{"compound": "Zn₂AlO₂N", "space_group": "No. 36", "method": "DFT (r2SCAN)", "V/N [Å³/atom]": 11.3}
{"compound": "CuMgSe₃", "space_group": "No. 15", "method": "DFT (r2SCAN)", "V/N [Å³/atom]": 22.9}
{"compound": "YInSe3", "space_group": "R3m", "method": "r²SCAN+rVV10", "V/N [Å³/atom]": 28.7}
{"compound": "Nd₃Rh₂Ge₂", "space_group": "No. 57", "method": "DFT (r2SCAN)", "V/N [Å³/atom]": 22.1}
{"compound": "Zn₂SiO₄", "space_group": "No. 62", "lab value": "Zn2SiO4 (R-3): volume 12.42 Å³/atom (diffraction)", "method": "hybrid DFT (HSE06)", "V/N [Å³/atom]": 10.6}
{"compound": "LiZnGaSe₃", "space_group": "No. 8", "method": "r²SCAN+rVV10", "V/N [Å³/atom]": 22.7}
{"compound": "MgSb₂", "space_group": "No. 71", "method": "r²SCAN+rVV10", "V/N [Å³/atom]": 25.9}
{"compound": "PuPdSi₃", "space_group": "No. 107", "method": "DFT (r2SCAN)", "V/N [Å³/atom]": 17.4}
{"compound": "perovskite CaRhO3", "space_group": "Pnma", "method": "DFT (r2SCAN)", "V/N [Å³/atom]": 11.3}
{"compound": "CsLaCdTe₃", "space_group": "No. 63", "lab value": "volume 39.28 Å³/atom (293 K, diffraction)", "method": "r²SCAN+rVV10", "V/N [Å³/atom]": 39.3}
{"compound": "FeNi₈", "space_group": "No. 139", "method": "DFT (r2SCAN)", "V/N [Å³/atom]": 10.6}
{"compound": "KSbP₂S₆", "space_group": "No. 4", "lab value": "volume 24.63 Å³/atom (293 K, diffraction)", "method": "r²SCAN+rVV10", "V/N [Å³/atom]": 24.4}
{"compound": "In3Se2S2", "space_group": "C2/m", "method": "r²SCAN+rVV10", "V/N [Å³/atom]": 25.2}
{"compound": "Au₅Sn₄Sb", "space_group": "No. 166", "method": "DFT (r2SCAN)", "V/N [Å³/atom]": 23.0}
{"compound": "CaZnSn", "space_group": "No. 194", "lab value": "CaZnSn (P63mc): volume 23.86 Å³/atom (diffraction)", "method": "rev-vdW-DF2", "V/N [Å³/atom]": 24.2}
{"compound": "MnNi₃Ge₂", "space_group": "No. 11", "method": "DFT (r2SCAN)", "V/N [Å³/atom]": 12.6}